Simulation summary

When Sc (P63/mmc) is measured, the Debye temperature is 360 K (compiled low-temperature limit). At the r²SCAN level, hcp scandium (P6_3/mmc) shows a maximum phonon frequency of 229 cm^-1, a ⟨ωph⟩ of 167 cm^-1, a Debye temperature from the mean phonon frequency of 321 K, a largest gap in the vibrational density of states (VDOS) of 0 cm^-1, a ZPVE of 31.1 meV/atom and a mass-specific isochoric heat capacity at 298 K of 0.524 J/g·K.
At the r²SCAN level, 3R-silver aluminate shows a thermal expansion contribution to the band gap temperature coefficient at 300 K of -0.05 meV/K, a lattice expansion contribution to the zero-point renormalization of the band gap of -28 meV and a lattice-expansion term of the band-gap renormalisation at 300 K of -35 meV.
According to r2SCAN+U and HSE06, C2CaNiO6 (R-3) has a low-frequency dielectric constant of 7.5.
According to r²SCAN, Bi4Sc5Se (I4/mmm) has an a-axis resistivity at 300 K of 52 μΩ·cm and an electrical resistivity along the c axis at 300 K of 86 μΩ·cm.
At the r²SCAN level, CuInY (P-62m) shows a Drude plasma frequency of 3.7 eV, an rms Fermi velocity √⟨v_F²⟩ of 0.54 ×10⁶ m/s, an Allen–Dynes logarithmically averaged phonon energy of 12 meV, an Allen–Dynes root-mean-square phonon frequency ω2 of 14 meV, a product λ⟨ω²⟩ of electron-phonon coupling strength and mean-square phonon energy of 44 meV² and a λ-weighted median phonon energy of 12 meV.
According to HSE06+SOC, holes in KCu3Se2 (C2/m) has a max. power factor/τ (T = 300 K) of 16 ×10¹⁰ W/(m K² s), a max. power factor/τ (T = 600 K) of 27 ×10¹⁰ W/(m K² s) and a max. power factor/τ (T = 900 K) of 41 ×10¹⁰ W/(m K² s).
According to r2SCAN+SOC, conduction electrons in In4Se3 (tetraindium triselenide) (Pnnm) (remark: The undoped crystal's own electrons and holes change the coefficient by 10 μV/K or more up to 10¹⁸ per cm³ at 600 K and up to 10¹⁹ at 900 K, and the second set's often at heavier doping and lower temperature too. Those values hang on the gap, and on giving electrons and holes the same relaxation time. r2SCAN usually makes a gap too narrow. HSE06 gives these bands a gap of 0.59 eV) has a Seebeck coefficient at 600 K and a carrier concentration of 1e+18 cm⁻³ of -349 μV K⁻¹, a Seebeck coefficient at 600 K and a carrier concentration of 1e+19 cm⁻³ of -195 μV K⁻¹ and a Seebeck coefficient at 600 K and a carrier concentration of 1e+20 cm⁻³ of -95 μV K⁻¹.
At the r2SCAN and r2SCAN+rVV10 level, MoSeS (molybdenum sulfide selenide) (P-6m2) shows a low-frequency dielectric constant of 12.7.
According to r2SCAN+SOC, conduction electrons in CoNbSi (Pnma) (remark: The undoped crystal's own electrons and holes change the coefficient by 10 μV/K or more up to 10²¹ per cm³ at 300 K, up to 10²¹ at 600 K and up to 10²¹ at 900 K, and the second set's often at heavier doping and lower temperature too. Those values, of which some even have their sign reversed, hang on the overlap, and on giving electrons and holes the same relaxation time) has a Seebeck coefficient at 900 K and a carrier concentration of 1e+18 cm⁻³ of -2 μV K⁻¹, a Seebeck coefficient at 900 K and a carrier concentration of 1e+19 cm⁻³ of -2 μV K⁻¹, a Seebeck coefficient at 900 K and a carrier concentration of 1e+20 cm⁻³ of -3 μV K⁻¹ and a Seebeck coefficient at 900 K and a carrier concentration of 1e+21 cm⁻³ of -13 μV K⁻¹.
According to r²SCAN, O6PSrV (P2_1/c) has a Sr root mean square displacement (1D RMSD) at 0 K of 0.042 Å, a V root mean square displacement (1D RMSD) at 0 K of 0.039 Å, a P root mean square displacement (1D RMSD) at 0 K of 0.041 Å and an O root mean square displacement (1D RMSD) at 0 K of 0.059 Å.
According to r2SCAN+SOC, p-type conduction in La2O7SbY (Imma) has a Seebeck coefficient at 600 K and a carrier concentration of 1e+18 cm⁻³ of 655 μV K⁻¹, a Seebeck coefficient at 600 K and a carrier concentration of 1e+19 cm⁻³ of 457 μV K⁻¹, a Seebeck coefficient at 600 K and a carrier concentration of 1e+20 cm⁻³ of 263 μV K⁻¹ and a Seebeck coefficient at 600 K and a carrier concentration of 1e+21 cm⁻³ of 91 μV K⁻¹.
According to r2SCAN+rVV10, P2S8SrTh (P4_2/mbc) (remark: without LO-TO splitting) has a highest optical phonon frequency at Γ of 618 cm^-1.
At the r2SCAN+rVV10 level, Ba2HoInSe5 (Cmc2_1) (remark: without LO-TO splitting) shows a highest optical phonon frequency at Γ of 250 cm^-1.
At the HSE06+SOC level, conduction electrons in Mg2N4NbSc (P2/m) shows a Seebeck coefficient at 600 K and a carrier concentration of 1e+18 cm⁻³ of -484 μV K⁻¹, a Seebeck coefficient at 600 K and a carrier concentration of 1e+19 cm⁻³ of -290 μV K⁻¹ and a Seebeck coefficient at 600 K and a carrier concentration of 1e+20 cm⁻³ of -125 μV K⁻¹.
According to HSE, Ba3CrO9Ti2 (C2/m) has an electronic part of the relative permittivity (εel) of 5.85, a refraction index of 2.42, a birefringence Δn of 0.114, a below-gap reflectance of 0.172 and an electronic part of the polarisability (αel) of 27.8 Å³ per formula unit.
According to r2SCAN+SOC, conduction electrons in half-Heusler BiNdPd (remark: The undoped crystal's own electrons and holes change the coefficient by 10 μV/K or more up to 10¹⁹ per cm³ at 300 K, up to 10²⁰ at 600 K and up to 10²⁰ at 900 K, and the second set's often at heavier doping and lower temperature too. Those values hang on the gap, and on giving electrons and holes the same relaxation time. In the DFT code and without spin-orbit coupling, HSE06 gives these bands a gap of 0.35 eV) has a max. power factor/τ (T = 300 K) of 20 ×10¹⁰ W/(m K² s), a max. power factor/τ (T = 600 K) of 50 ×10¹⁰ W/(m K² s) and a max. power factor/τ (T = 900 K) of 84 ×10¹⁰ W/(m K² s).
At the r²SCAN level, BaBiO(BO3) (Pnma) (at 300 K) shows a lattice thermal conductivity along the a axis of 1.4 W/m-K, a lattice contribution to the b-axis thermal conductivity of 4.3 W/m-K and a lattice thermal conductivity along the c axis of 1.6 W/m-K.
At the r²SCAN level, CuInSiS4 (I-4) shows a maximum longitudinal piezoelectric stress coefficient of 0.26 C m⁻², a maximum longitudinal piezoelectric strain constant of 4.6 pC/N, a largest piezoelectric shear constant d of 14.8 pC/N, an absolute value of the hydrostatic piezoelectric charge coefficient of 0.0 pC/N, a maximum longitudinal piezoelectric voltage coefficient of 56.7 mV m/N and a highest electromechanical coupling constant K² (thickness mode) of 0.9 %.
According to r²SCAN, LaP7 (P2_1/c) (remark: without LO-TO splitting) has a highest optical phonon frequency at Γ of 493 cm^-1.
According to r²SCAN, BCsO11P2Zn4 (P2_1/m) has an αe of 3.36, a polaron binding energy for electrons of 142 meV, an e⁻ polaron eff. mass of 1.0 m_e, a hole polaron coupling constant (Froehlich alpha) of 15.3 and an averaged LO-phonon energy ELO of 40 meV.
At the r2SCAN+rVV10 level, Rb3S3Sb (P2_13) (for T = 300 K) shows a cubic anharmonic force as a percentage of the harmonic force at classical thermal displacements of 25, a four-phonon scattering as a percentage of all scattering of heat-carrying phonons of 16 and a percentage of κ_lat carried by phonon coherences of 31.
According to r2SCAN+U, CoLu2O14S2Te2 (P-1) has a maximum phonon frequency of 1209 cm^-1, a highest longitudinal-optic mode frequency at the Brillouin zone centre of 1208 cm^-1, a ⟨ωph⟩ of 426 cm^-1, a Debye temperature from the mean phonon frequency of 817 K, a largest gap in the vibrational density of states (VDOS) of 215 cm^-1 and a ZPVE of 79.2 meV/atom.
At the r²SCAN level, CaF4La2S2 (I4/mmm) (for T = 600 K) shows a cubic anharmonic force as a percentage of the harmonic force at classical thermal displacements of 22, a four-phonon scattering as a percentage of all scattering of heat-carrying phonons of 12 and a percentage of κ_lat carried by phonon coherences of 20.
According to r2SCAN+rVV10, CsCeCuS3 (Cmcm) has an rms vibrational amplitude of Cu in the a direction at 298 K of 0.119 Å, a root mean square displacement (RMSD) of Cu along the crystallographic b axis at 298 K of 0.129 Å, an rms displacement of Cu along c at 298 K of 0.096 Å, an rms vibrational amplitude of S in the a direction at 298 K of 0.095 Å, a root mean square displacement (RMSD) of S along the crystallographic b axis at 298 K of 0.107 Å and an rms displacement of S along c at 298 K of 0.095 Å.